Computed values

1. monoclinic NbO2 (C2/m, no. 12): r²SCAN B0 183 GPa [experiment: NbO2 (tetragonal, I41/a): bulk modulus = 235.8 GPa (298 K, adiabatic, Hill average from single-crystal constants, ultrasonic pulse)]
2. Sr2SeI2 (P-3m1): PET-OMat-S+D3(BJ) (machine-learned potential) B0 20 GPa
3. orthorhombic HgZnSn2Sb4 (Ama2, no. 40): MACE-MPA-0 (machine-learned potential) B0 40 GPa
4. monoclinic FeAu5 (C2/m, no. 12): EAM (force field) B0 173 GPa
5. rhombohedral BaLa2Co (R-3m, no. 166): GGA-PBEsol B0 21 GPa
6. trigonal MgPbSnSe3 (P3m1, no. 156), fixed MgPbSnS3 cell: r²SCAN B0 90 GPa
7. cubic InCo4NiSe8 (F-43m, no. 216): GGA-PBEsol B0 103 GPa
8. trigonal Li2V2Se3S (P3m1, no. 156): GGA-PBEsol B0 76 GPa
9. Tl2WF6 (P-3m1): GGA-PBEsol B0 28 GPa
10. trigonal InB5AsSb5 (P3m1, no. 156): SevenNet-l3i5 (machine-learned potential) B0 62 GPa
11. ZrMn2Al5 (I4/mmm): PET-OMat-S (machine-learned potential) B0 110 GPa
12. tetragonal SrAu2Al2 (P4/nmm, no. 129): MACE-MPA-0 (machine-learned potential) B0 68 GPa
13. orthorhombic Y4AuAl3 (Pmm2, no. 25): PET-OMat-S (machine-learned potential) B0 63 GPa
14. tetragonal CdPt5Pd2 (I4/mmm, no. 139): MACE-MPA-0 (machine-learned potential) B0 187 GPa
15. CrPt4Zn (P4/mmm): HSE (remark: not the ground state; doubtful) B0 215 GPa
16. zinc-blende CdSe (F-43m): PET-MAD-S 1.6 (machine-learned potential) B0 48 GPa [experiment: CdSe (wurtzite, P63mc): bulk modulus = 53 GPa]
17. Ta3Co4Ge2Si2 (Immm), on the lattice of Zr3Co4Ge2Si2: r²SCAN B0 152 GPa
18. orthorhombic Ba2GeO4 (Ama2, no. 40): MACE-MPA-0 (machine-learned potential) B0 61 GPa
19. tetragonal TiNi6Pb (P4/mmm, no. 123), fixed TiNi6Ge cell: HSE B0 286 GPa
20. Nb4W2Ta3 (P-3m1): PET-OMat-S (machine-learned potential) B0 196 GPa
21. hexagonal KYbS2 (P6_3/mmc, no. 194): GGA-PBEsol B0 49 GPa
22. tetragonal BeAg2GeS4 (I-42m, no. 121): GGA-PBEsol B0 74 GPa
23. hexagonal TaWIr6 (P-6m2, no. 187): SevenNet-0 (machine-learned potential) B0 332 GPa
24. trigonal MgCd5S3Te3 (P3m1, no. 156): PET-OMAD-S (machine-learned potential) B0 47 GPa
25. cubic Cu (Fm-3m, no. 225): CHGNet 0.3.0 (machine-learned potential) B0 171 GPa [experiment: bulk modulus = 140 GPa (293 K, soft)]
26. monoclinic Na2AuGaF6 (C2/m, no. 12), fixed Ag2AuGaF6 cell: PET-MAD-S 1.6 (machine-learned potential) B0 29 GPa
27. Zr2TaGe6 (C222): MACE-MPA-0 (machine-learned potential) B0 142 GPa
28. tetragonal Co5NiCu (I4mm, no. 107): EAM (force field) B0 168 GPa
29. monoclinic Ni2Co3Pd2 (C2/m, no. 12): EAM (force field) B0 166 GPa
30. orthorhombic Ta3Ru3AgAl (Pmm2, no. 25), fixed Mo3Ru3AgAl cell: GGA-PBEsol B0 288 GPa
31. tetragonal CoGe2 (I4/mcm, no. 140): PET-OMat-S (machine-learned potential) B0 126 GPa
32. tetragonal Ag2CdGeS4 (I-42m, no. 121): GGA-PBEsol B0 67 GPa